Simulation summary

orthorhombic ordered Sc0.75In0.25N (Pmmn, orthorhombic), (010)-oriented surface, 11.3 Å thick film; HSE12; calculated band gap Eg: 2.11 eV
tetragonal PtCaBa (P4/nmm, tetragonal); hybrid DFT (HSE06); calculated band gap Eg: 0.00 eV
GdCuO2, (11-20) film, about 7 Å thick (on the ordered crystal's own axes), with Ga for the outermost Gd; DFT (r2SCAN); calculated band gap Eg: 1.97 eV
Zn2Cd3MgS6, (10-10) thin film, t_film ≈ 12 Å, surface ∥ parent {11-20}_hex, Te replacing the outermost S; HSEsol; calculated band gap Eg: 3.05 eV
monoclinic Sc3SeTe2 (C2/m, monoclinic); DFT (PBEsol); calculated band gap Eg: 0.00 eV
Si2CGe (C2/m), (010) surface, 7.0 Å film; DFT (r2SCAN); calculated band gap Eg: 0.00 eV
rhombohedral Ga5N2P2Sb (R3m, rhombohedral); BEEF-vdW; calculated band gap Eg: 0.00 eV
BaIn2Te4 (I422); hybrid DFT (HSE06); calculated band gap Eg: 1.62 eV
monoclinic Al2Fe2La2C (C2/m, monoclinic), (010)-oriented surface, 10.5 Å thick film; hybrid DFT (HSE06); calculated band gap Eg: 0.00 eV
Al2B4SbPAs4 (Cm); HSE12s; calculated band gap Eg: 0.79 eV
Cu3VSe4 (P-43m); hybrid DFT (HSE06); calculated band gap Eg: 1.76 eV
tetragonal SnInRh2 (I4/mmm, tetragonal), (100)-oriented surface, 8.7 Å thick film; DFT (r2SCAN); calculated band gap Eg: 0.00 eV
ScLaSe2, (11-20) thin film, about 12 Å thick, orientation given in the ordered crystal's axes, with lutetium in place of the outermost lanthanum; DFT (PBEsol); calculated band gap Eg: 0.00 eV
In4GaAs4Sb (Imm2); DFT (r2SCAN); calculated band gap Eg: 0.00 eV
rhombohedral GaInSTe (R3m, rhombohedral); HSE06+D3; calculated band gap Eg: 1.43 eV
orthorhombic Al2CuPd2Y3Mg (Amm2, orthorhombic); rMS-RPBEl; calculated band gap Eg: 0.00 eV
tetragonal GaIn2Sb3 (P-4m2, tetragonal); HISS+SOC; calculated band gap Eg: 0.26 eV
Hf2CSb (P63/mmc); hybrid DFT (HSE06); calculated band gap Eg: 0.00 eV
tetragonal ZnPd4Ti4 (I4/mmm, tetragonal); hybrid DFT (HSE06); calculated band gap Eg: 0.00 eV
monoclinic AgOF (C2/m, monoclinic); HISS (remark: doubtful); calculated band gap Eg: 1.18 eV
orthorhombic AlIn2 (Fddd, orthorhombic); r2SCAN+rVV10; calculated band gap Eg: 0.00 eV
rhombohedral CrS2 (chromium disulfide) (R3m, rhombohedral), two-dimensional structure, 2-layer slab; HSE06+D3; calculated band gap Eg: 1.43 eV
monoclinic Ga3PAs2 (Cc, monoclinic), (010)-oriented surface, 5.9 Å thick film; hybrid DFT (HSE06); calculated band gap Eg: 0.88 eV
tetragonal GaNiV (I4mm, tetragonal), (110)-oriented surface, 7.5 Å thick film; vdW-DF3-opt1; calculated band gap Eg: 0.00 eV
orthorhombic K4Ag2SbBi (Amm2, orthorhombic); BEEF-vdW; calculated band gap Eg: 0.88 eV
hexagonal Sn3Mg6Sr2 (P-62m, hexagonal), (10-10)-oriented surface, 22.4 Å thick film; hybrid DFT (HSE06); calculated band gap Eg: 0.00 eV
orthorhombic Mg2C3 (magnesium sesquicarbide) (Pnnm, orthorhombic), (100)-oriented surface, 13.2 Å thick film; HSE12s; calculated band gap Eg: 1.88 eV
Cs3VO2S2 (Imm2), (100) surface, 16.3 Å film; DFT (PBEsol); calculated band gap Eg: 2.16 eV
tetragonal VCs2OF5 (I4mm, tetragonal), (100)-oriented surface, 12.4 Å thick film; DFT (PBEsol); calculated band gap Eg: 2.73 eV
orthorhombic HgCu2SiS2Se2 (Fmm2, orthorhombic); DFT (PBEsol); calculated band gap Eg: 0.35 eV
Cd5Se3Te2 (R3m), (010) surface, 8.8 Å film; DFT (PBEsol); calculated band gap Eg: 1.32 eV [lab value: CdSe0.6Te0.4 (hexagonal, P63mc): band gap 1.55 eV (film, optical absorption)]
Ca2ZrSnS6 (P21/c), (010) surface, 3.5 Å film; PBE0@PBE; calculated band gap Eg: 2.82 eV